1. Mg6HfO8 (Fm-3m): HLE16 theoretical energy gap 5.58 eV
2. intermetallic NbPt$_{3}$ (Fmmm): BEEF-vdW theoretical energy gap 0.00 eV
3. yttrium indium gallium phosphide (Y$_{6}$In$_{2}$GaP$_{3}$) (C2/m), +1% equibiaxial strain in (010): r2SCAN+SOC theoretical energy gap 0.00 eV
4. Ba2MgS3 (P-3m1): HSE06 theoretical energy gap 2.83 eV
5. sodium tin zirconium sulfide (Na$_{2}$SnZrS$_{4}$) (P2/m), using the Na$_{2}$SnZrSe$_{4}$ cell parameters: mBJ theoretical energy gap 0.65 eV
6. barium strontium mercury antimonide (BaSrHgSb$_{2}$) (Cmc2$_{1}$): PBEsol+D3(BJ) (remark: doubtful: the gap is so narrow that the bands may be crossed or inverted) theoretical energy gap 0.07 eV
7. Li$_{2}$TlAsI$_{6}$ (R$\bar{3}$), ε_[0001] = +2%, uniaxial: optB88-vdW theoretical energy gap 1.90 eV
8. indium zirconium bromide (In$_{2}$ZrBr$_{6}$) (P$\bar{3}$m1): LDA theoretical energy gap 1.76 eV
9. calcium magnesium antimonide (CaMg$_{2}$Sb$_{2}$) (P$\bar{3}$m1), at 8 gigapascals: WC theoretical energy gap 0.42 eV
10. lead titanium oxide (Pb$_{2}$Ti$_{3}$O$_{8}$) (C2/m), +1.5% (010) biaxial strain, out-of-plane dimension fixed: HSE06 theoretical energy gap 3.01 eV
11. Mg2Zn5STe6 (R3m), on the lattice of Cd2Zn5STe6: LC-ωPBE+SOC theoretical energy gap 5.75 eV
12. Ir2InAl (P4/mmm): HSE06 theoretical energy gap 0.00 eV
13. TaNb3C2N2 (P3m1): HSE06 theoretical energy gap 0.00 eV
14. sodium ozonide (P2$_{1}$), under uniaxial strain of +1% in the [001] direction, other dimensions fixed: HSE06 (remark: doubtful: it relaxed to a cell whose proportions differ from the given one's by over 8%) theoretical energy gap 0.00 eV
15. Ni2AuGa (P4/mmm), -2.4% biaxial strain in the (001) plane: PBEsol theoretical energy gap 0.00 eV
16. LiAgCdSiSe$_{3}$Te (P1): HISS+SOC theoretical energy gap 2.18 eV
17. Ge3Si11 (R3m), +2.4% uniaxial strain along [1-100]: SOGGA11-X theoretical energy gap 2.66 eV
18. NbCu2Al (P4mm): LDA theoretical energy gap 0.00 eV
19. RhPdZnAl (P4mm), +3% uniaxial strain along [110], other dimensions held: HSE06 theoretical energy gap 0.00 eV
20. intermetallic V$_{2}$Co$_{3}$Ni (Cmmm), at 5 gigapascals: HSE06 theoretical energy gap 0.00 eV
21. lanthanum silver zinc antimonide (LaAgZnSb$_{2}$) (P3m1): HSE06 theoretical energy gap 0.31 eV
22. Mg3Zn3S2Te4 (P3m1): mBJ theoretical energy gap 1.83 eV
23. GaAl2N3 (Cmc21), on the lattice of InAl2N3: evGW0@r2SCAN theoretical energy gap 4.41 eV [measured: GaAl2N3 (alloy, P63mc): band gap = 4.87 eV (film, optical transmittance and reflectance)]
24. intermetallic Co$_{7}$Ga (Fm$\bar{3}$m): HSE06 theoretical energy gap 0.00 eV
25. calcium gallium nitride (CaGaN) (P4/nmm): HSE06 theoretical energy gap 0.00 eV
26. GeSi$_{4}$C (Cm): WC theoretical energy gap 0.00 eV
27. AlBNP (Pmm2), ε_[001] = -2.4%, uniaxial: HSE06 theoretical energy gap 0.00 eV
28. intermetallic PtAg (Pmmn): mBEEF theoretical energy gap 0.00 eV
29. ScAl3N4 (P3m1), -3% biaxial strain in the (0001) plane, other dimensions held: DD-r2SCANH theoretical energy gap 4.70 eV
30. indium gallium antimonide (InGa$_{3}$Sb$_{4}$) (Amm2): r2SCAN0 theoretical energy gap 1.17 eV [measured: Ga0.75In0.25Sb (alloy, F-43m): band gap = 0.5 eV (polycrystal, 300 K, electrical and optical)]
31. zirconium tantalum tin selenide (ZrTaSnSe$_{6}$) (P3m1): vdW-DF2 theoretical energy gap 0.00 eV
32. Ag$_{2}$VPO$_{6}$ (C2/m), at 2 gigapascals: vdW-DF-cx theoretical energy gap 1.76 eV